At the r²SCAN level, ordered Mg0.5Hg0.5GeP2 in I-4 shows a bulk modulus K of 74 GPa.
At the r²SCAN level, Be3Cd2S5 in I-4m2 shows an electron band mass of 0.27 m0.
According to GFN1-xTB (tight binding), titanium monosulfide in P-6m2 has a V/N of 16 Å³/atom. Experimentally, TiS (R-3m) has a volume of 14.86 Å³/atom (diffraction).
According to N12-SX, Cu2Se3Si in Cc (biaxially strained by -2.4% in the (010) plane) has a theoretical band gap E_g of 1.6 eV.
At the GGA-PBEsol level, Mo2Ta3W6 in C2/m shows a V/N of 16 Å³/atom.
According to LAK, Al2Ga2N3P in R3m (biaxially strained by +1% in the (0001) plane) has a density of states N(E) averaged over approximately E_F ± 0.2 eV of 0.037 states/eV per atom.
At the r²SCAN level, AlLi7 in P-1 shows a V/N of 19 Å³/atom.
At the DFT-LDA level, MnO6ReSn2 in Fm-3m (remark: doubtful) shows a density of states N(E) averaged over approximately E_F ± 0.2 eV of 0.414 states/eV per atom, a spin polarization near E_F of 1.27 % and a maximum site-projected spin moment of 2.762 μ_B.
At the r²SCAN level, CoFe4Mn3 in P2/m (remark: doubtful) shows a density of states N(E) averaged over approximately E_F ± 0.2 eV of 0.719 states/eV per atom, a spin polarization near E_F of -2.44 % and a maximum site-projected spin moment of 2.622 μ_B.
At the r²SCAN level, CGe4Si4Sn in Cm (biaxially strained by +2.25% in the (100) plane) shows a longest Ge–X distance (X = first-shell neighbor) of 2.640 Å and an ε_⊥ (normal to the (100) plane) of -0.860 %.
According to GGA-PBEsol, CaFeNiSi2 in I-4m2 (biaxially strained by -3% in the (001) plane) has a density of states N(E) averaged over approximately E_F ± 0.2 eV of 0.469 states/eV per atom, an E_strained − E_unstrained of 21.63 meV/atom and a mean biaxial stress (tension positive) of -7.952 GPa.
According to GGA-PBEsol, Li2Pb2Se3 in C2/m has a bulk modulus K of 23 GPa.
At the GGA-PBEsol level, CoGd6Te2 in P-62m (-1% uniaxial strain parallel to [0001]) shows a mean transverse strain ε_trans of 0.271 %.
According to HSE, C2Nb2Ta in C2/c (remark: without LO-TO splitting) has a highest-frequency Γ mode without LO–TO splitting of 710 1/cm.
At the BLYP level, CdMgSe3Zn in P6_3mc shows a V/N of 28 Å³/atom.
At the r²SCAN+rVV10 level, ordered Hf0.5Zr0.5SnSeTe3 in Pm (keeping the HfZrTi2Se2Te6 lattice) shows a density of states N(E) averaged over approximately E_F ± 0.4 eV of 0.359 states/eV per atom.
At the WC level, AlGa4Sb3As2 in R3m shows a theoretical band gap E_g of 0.0 eV.
According to HSE, Rh7V in P-6m2 (keeping the VCo7 lattice) has a density of states N(E) averaged over approximately E_F ± 0.2 eV of 0.514 states/eV per atom.
At the TASK level, LiLuNiSi in F-43m (on the lattice of LiScNiSi) shows a maximum site-projected spin moment of 0.007 μ_B.
According to EAM (force field), WCu7 in Fm-3m has a V/N of 12 Å³/atom.
According to GGA-PBEsol, Ag4AlMg5 in P4/mmm has an enthalpy of formation of -0.2 eV per atom.
At the HSE level, Ca2CrP3 in P-1 shows a V/N of 20 Å³/atom.
At the PET-MAD-S 1.6 (machine-learned potential) level, LiPtRhSc in F-43m (remark: without LO-TO splitting) shows a highest-frequency Γ mode without LO–TO splitting of 397 1/cm.
According to DFT-LDA, Li2HPS4 in P1 (-3% uniaxial strain along [100]) has a theoretical band gap E_g of 2.5 eV.
At the r²SCAN+rVV10 level, W3Se2Te4 in P-6m2 shows an enthalpy of formation of -0.2 eV per atom.
At the AM05 level, Al3Co2Cu in P4/mmm (biaxially strained by +1.5% in the (100) plane) shows a density of states N(E) averaged over approximately E_F ± 0.2 eV of 0.428 states/eV per atom, an E_strained − E_unstrained of 4.577 meV/atom and a mean biaxial stress (tension positive) of 4.034 GPa.
At the MACE-MPA-0 (machine-learned potential) level, Ag3Co2Ni in P3m1 (biaxially strained by +1% in the (0001) plane) shows a V/N of 15 Å³/atom.
According to GGA-PBEsol, beta-mercury sulfide in F-43m (biaxially strained by +1.5% in the (001) plane) has a V/N of 26 Å³/atom. Measurements on unstrained HgS (F-43m) find a volume of 25.05 Å³/atom (diffraction).
According to r²SCAN-L, diiron silicide in P4/mmm (collinear AFM, moments changing sign from one (110) plane to the next) has a net magnetization of 0.0 μB per atom.
At the HSE level, Ag6Au2Mn in P-1 (-1% uniaxial strain parallel to [100]) shows a net magnetization of 0.5 μB per atom.
At the vdW-DF3-opt2 level, BBrO3Sn2 in P321 shows a V/N of 19 Å³/atom.
According to PET-OMAD-S (machine-learned potential), C4Nb3ScY in Cm (biaxially strained by -1.2% in the (001) plane) has a V/N of 13 Å³/atom.